Computed values

Ta2O5 (space group Cmmm), substitutional N on the O site (site 2 of 3), 10% N substitution; PBE; total spin moment per cell: 0.924 μ_B; largest local spin magnetic moment μ_spin: 0.428 μ_B
LaY2ScO6 (space group R3), neutral Sc on the Y site (site 2 of 2), 40-atom supercell; PBE; mean outward relaxation of the nearest neighbours around the defect: -0.094 Å; max. displacement of host atoms: 0.131 Å
α-CdSO4, (100) face, 6.5 Å thick film; LDA; valence band maximum below the vacuum level: 7.9 eV
Ti2AlC MAX phase (space group P63/mmc), substitutional Mn on the Ti site, on 1 of 16 sublattice sites; PBEsol; lattice parameter a: 3.018 Å; unit-cell parameter c: 13.56 Å; average nearest-neighbor distance at the 3-coordinate dopant site: 1.988 Å; ΔV_atom/V_atom: -1.890 %
BeFeNiSi (space group F-43m); PBEsol; minimum optical phonon frequency ω_min at the Γ point (imaginary modes negative): 274.9 cm^-1
In4GaP5 (space group Imm2); rSCAN (remark: doubtful: it includes the strain energy of another functional's geometry); heat of formation: -0.4 eV/atom
fcc Zn; rSCAN; N(E) within ~0.2 eV of EF: 0.297 states/eV per atom
TaNb4N5 (space group Amm2), substitutional C on the N site (site 3 of 5), 10% C substitution; PBEsol; N(E) within ~0.4 eV of EF: 0.264 states/eV per atom
Ni2GeSi (space group P21/m), (010) face, 6.8 Å thick film; RPBE; work function Φ: 4.3 eV
Sr2Pt2Cd (space group Immm), (100) face, 6.8 Å thick film; PBEsol; specific surface energy: 0.9 J/m^2
Ca6N2SbAs (space group Fm-3m); LDA; directionally averaged hole effective mass (harmonic mean): 0.169 mₑ
Lu6TaNbO14 (space group C2/m); PBE; mean atomic volume: 13 Å^3/atom
Cu2GaAlO4 (space group P-3m1); PBEsol; lattice parameter a: 2.912 Å; unit-cell parameter c: 11.37 Å
LiH2N (space group C2), neutral N vacancy, 32-atom supercell; r2SCAN+D3(BJ); total spin moment per cell: 1 μ_B; largest local spin magnetic moment μ_spin: 0.073 μ_B
Ge (space group P-3m1), neutral interstitial O, in-plane strain: +1.5% biaxial, plane: (0001), cell size: 36 atoms, μi = μi(pure element); PBE; formation energy E_f: -1.3 eV
CaF2-type CoSi2, (111) face, 9.3 Å thick film; r2SCAN; work function Φ: 5.3 eV [observed: CoSi2 (Fm-3m): work function 4.62 eV (polycrystal)]
LaNi2Pt3 (space group Cmmm); r2SCAN; net magnetic moment μ: 0.3 μB per atom
MoP2 (space group Cmc21), (010) surface, 5.6 Å film; PBE; computed bandgap energy: 0.0 eV [observed: bulk MoP2 (orthorhombic Cmc21): band gap 0 eV (metallic, no gap)]
ScGe2SbS5 (space group P3m1), 2D form, 2-layer stack; rVV10 (remark: doubtful); work function Φ: 4.5 eV
rutile SnO2 (space group P42/mnm), (001) surface, 9.7 Å film; HSE06@PBE; electron affinity: 5.9 eV [observed: SnO2 (P42/mnm): electron affinity 4.5 eV]
SnSi7 (space group Pm), neutral Si vacancy (site 6 of 14), 32-atom cell; PBE; computed energy gap between occupied and unoccupied states: 0.000 eV
Ti3Nb3Bi2 (space group R32), (10-10) face, 6.5 Å thick film; PBEsol; specific surface energy: 1.7 J/m^2
Mo3WS8 (space group Imm2), neutral S vacancy (site 2 of 4), 24-atom supercell, elemental reference states; optB88-vdW (remark: doubtful: it includes the strain energy of another functional's geometry); formation energy E_f: 3.2 eV
Zn2Al3 (space group C2/m), (001) face, 17.9 Å thick film; SevenNet-0 (machine-learned potential); specific surface energy: 0.5 J/m^2
InGaSe2 (space group Pm); HSE06+D3(BJ) (remark: doubtful: it includes the strain energy of another functional's geometry); alloy formation enthalpy from the R3m parent compounds InSe and GaSe: 13.08 meV per atom
CuMnSe2 (space group R-3m), (11-20) face, 7.4 Å thick film; PET-OMat-S (machine-learned potential); specific surface energy: 0.4 J/m^2
Cs2In2Br3F3 (space group R3m); LDA; mean atomic volume: 26 Å^3/atom
TaSiAs (space group P4/nmm); LDA (remark: doubtful: it includes the strain energy of another functional's geometry); heat of formation: -0.6 eV/atom
BN (space group P-6m2), sheet, 2 layers; r2SCAN+rVV10 (remark: doubtful); valence band maximum below the vacuum level: 6.1 eV
Hf6C5 (space group C2/m), neutral H interstitial, 33-atom cell, C-rich; LDA (remark: doubtful: it includes the strain energy of another functional's geometry); formation energy E_f: -1.3 eV
Bi4I3Br (space group Cm); r2SCAN+D3(BJ); conduction-band effective mass: 0.21 mₑ
Tl2CdGeTe4 (space group I-42m); PBEsol; computed energy gap between occupied and unoccupied states: 0.000 eV